Crystal; Space group; System; Functional; Atomic volume [Å³/atom]; experimental value
orthorhombic YNbO4; Cmmm, No. 65; at 7.5 GPa; PBE; 12.9; YNbO4 (C2/c) at ambient pressure: volume = 12.22 Å³/atom (diffraction)